{"compound": "marcasite-type RuSb2", "space_group": "Pnnm", "system": "-1.2% biaxial strain in the (001) plane", "observed": "unstrained RuSb2 (Pnnm): volume = 21.05 Å³/atom (diffraction)", "method": "vdW-DF-C09", "cell volume per atom [Å³ per atom]": 21.3}
{"compound": "Ta2NbSbO10", "space_group": "Amm2", "method": "PET-MAD-S 1.6 (machine-learned potential)", "softest optical mode frequency at q = 0 (negative if unstable) [1/cm]": 50.34}
{"compound": "Hg3STe2", "space_group": "P3m1", "system": "uniaxial [0001] strain of -0.75%", "method": "DFT-PBEsol", "softest optical mode frequency at q = 0 (negative if unstable) [1/cm]": 16.81}
{"compound": "Au2BiS3", "space_group": "P21/c", "method": "r²SCANh", "computed lowest direct band-gap energy E_dir [eV]": 1.373}
{"compound": "α-ThSi2-type lanthanum disilicide", "system": "strained +6.75% in shear between [110] and [001]", "method": "DFT-PBE", "mean density of states in a window of roughly ±0.2 eV centred on EF [states/eV per atom]": 0.495, "elastic strain energy [meV atom⁻¹]": 13.01, "tangential stress [GPa]": 2.833}
{"compound": "TaNbC2", "space_group": "P4/mmm", "method": "DFT-PBE", "remark": "doubtful", "mean density of states in a window of roughly ±0.2 eV centred on EF [states/eV per atom]": 0.345}
{"compound": "Ta2NbP3", "space_group": "P-62c", "method": "DFT-PBEsol", "bulk modulus [GPa]": 166}
{"compound": "ReRu", "space_group": "R-3m", "method": "LAK", "mean density of states in a window of roughly ±0.2 eV centred on EF [states/eV per atom]": 0.925}
{"compound": "HgZnSe2", "space_group": "P3m1", "system": "keeping the HgZnS2 lattice", "method": "DFT-PBEsol", "average nearest-neighbor distance [Å]": 2.383, "average distance from the Se site to its 4 nearest neighbors [Å]": 2.442}
{"compound": "Sn6CO", "space_group": "P312", "method": "DFT-PBEsol", "mean density of states in a window of roughly ±0.2 eV centred on EF [states/eV per atom]": 0.491}
{"compound": "InAl2GaSe6", "space_group": "R3", "method": "DFT (LDA)", "computed lowest direct band-gap energy E_dir [eV]": 0.400}
{"compound": "AlB2-type scandium diboride", "space_group": "P6/mmm", "system": "uniaxial [1-100] strain of -1.5%", "method": "optB86b-vdW", "remark": "without LO-TO splitting", "ω_max(Γ) [1/cm]": 795}
{"compound": "4H-carborundum", "space_group": "P63mc", "system": "ε_biax = -1% in the (11-20) plane", "observed": "unstrained SiC (4H, P63mc): electron mass = 0.36 m_e (300 K)", "method": "DFT (LDA)", "electron effective mass m* [mₑ]": 0.35}
{"compound": "V2SeS", "space_group": "P-6m2", "method": "DFT-PBEsol", "computed energy gap [eV]": 0.00}
{"compound": "CaNiV3O8", "space_group": "R-3m", "method": "DFT (r2SCAN)", "highest spin magnetic moment among all atomic sites [Bohr magnetons]": 1.630}
{"compound": "VMo2CrN4", "space_group": "P-6m2", "method": "WC", "mean density of states in a window of roughly ±0.2 eV centred on EF [states/eV per atom]": 0.463}
{"compound": "WVS2Te2", "system": "sheet, -1.5% biaxial strain in its plane", "method": "DFT-PBE", "magnetic moment [μ_B/atom]": 0.08}
{"compound": "Mo2MnSi", "space_group": "Fm-3m", "method": "DFT-PBEsol", "remark": "not the ground state", "mean density of states in a window of roughly ±0.2 eV centred on EF [states/eV per atom]": 1.040, "⟨vF⟩ [10⁵ m/s]": 3.288, "electron spin polarization in an energy window around EF [%]": 40.08, "highest spin magnetic moment among all atomic sites [Bohr magnetons]": 1.850}
{"compound": "Mn6FeNi7", "space_group": "P4/mmm", "system": "ε_biax = -4.5% in the (001) plane", "method": "PW91", "mean density of states in a window of roughly ±0.4 eV centred on EF [states/eV per atom]": 0.693, "electron spin polarization in an energy window around EF [%]": -46.57, "highest spin magnetic moment among all atomic sites [Bohr magnetons]": 3.648}
{"compound": "CdZn3SeTe3", "space_group": "Pmm2", "method": "MACE-MPA-0 (machine-learned potential)", "cell volume per atom [Å³ per atom]": 29.8}
{"compound": "LuGa2AlO6", "space_group": "R3", "method": "AM05", "remark": "doubtful: it includes the strain energy of another functional's geometry", "formation energy per atom [eV/atom]": -2.54}
{"compound": "VCrSe2", "space_group": "C2/m", "system": "+2% (001) biaxial strain, out-of-plane dimension fixed", "method": "SevenNet-l3i5 (machine-learned potential)", "remark": "doubtful", "elastic strain energy [meV atom⁻¹]": 7.450, "mean biaxial stress (tension positive) [GPa]": 3.214}
{"compound": "Mg5Zn3S7Se", "space_group": "P3m1", "method": "PET-OMat-S (machine-learned potential)", "softest optical mode frequency at q = 0 (negative if unstable) [1/cm]": 29.99}
{"compound": "MoWS6", "space_group": "P4mm", "method": "DFT-PBE", "formation energy per atom [eV/atom]": -0.10}
{"compound": "TaNbCN", "space_group": "Cm", "method": "DFT-PBEsol", "formation energy per atom [eV/atom]": -0.83}
{"compound": "Ge2Si", "space_group": "Imma", "system": "+1.5% shear strain between [001] and [100]", "method": "DFT-PBEsol", "reciprocal of the direction-averaged inverse hole effective mass [mₑ]": 0.113, "elastic strain energy [meV atom⁻¹]": 1.012, "tangential stress [GPa]": 0.992}
{"compound": "Mg2HgZnS4", "space_group": "Cm", "method": "DFT-PBEsol", "remark": "without LO-TO splitting", "ω_max(Γ) [1/cm]": 361}
{"compound": "InGa2As3", "space_group": "Pm", "system": "Pm atomic arrangement with 50% mixed pairs", "method": "PBE0", "computed energy gap [eV]": 1.49}
{"compound": "ZrGa2-type TiAl2", "system": "uniaxial [100] strain of -2.4%", "method": "MEAM (force field)", "remark": "without LO-TO splitting", "ω_max(Γ) [1/cm]": 382}
{"compound": "TiSi2O6", "space_group": "C2/c", "method": "rigid-ion Morse (force field)", "cell volume per atom [Å³ per atom]": 11.5}
{"compound": "PbLaAlO4", "space_group": "I4mm", "method": "SevenNet-0 (machine-learned potential)", "softest optical mode frequency at q = 0 (negative if unstable) [1/cm]": 34.87}
{"compound": "L12 Pd3Pt", "space_group": "Pm-3m", "method": "MACE-MPA-0 (machine-learned potential)", "G_VRH [GPa]": 55.96, "VRH-averaged elastic modulus E [GPa]": 151.7, "elastic stiffness c11 [GPa]": 214.6, "elastic stiffness c12 [GPa]": 155.0, "elastic stiffness c44 [GPa]": 85.17, "Hill-averaged Poisson ratio": 0.355}